First-principles data

compound & symmetry & case & method & result & experimental value \\
\hline
CdHfF$_6$ & R$\bar{3}$, #148 & - & SevenNet-l3i5 (machine-learned potential) & cell volume per atom 18.5 A^3/atom & - \\
cabriite (Pd$_2$CuSn) & - & external pressure of 4 GPa & r²SCAN & calculated band gap 0.00 eV & - \\
Zn$_5$S$_3$Se$_2$ & R3m, #160 & uniaxially strained by -1.5% along [0001] & Stillinger-Weber (force field) & E$_{strain}$ 1.410 meV/atom; uniaxial stress (+ tensile, − compressive) -1.450 GPa & - \\
tetragonal zircon BiVO$_4$ & - & uniaxially strained by +0.75% along [001] & GGA-PBEsol & cell volume per atom 14.3 A^3/atom & unstrained BiVO4 (I41/amd): volume = 14.63 Å³/atom (diffraction) \\